Q: What does HISS give for CuNbO3 (P-1)?
A: The theoretical minimum direct energy gap is 3.093 eV and the directionally averaged hole effective mass (harmonic mean) is 1.683 m0.
In experiments on CuNbO3 (C2/m), the smallest direct gap is 2.09 eV (powder, diffuse reflectance).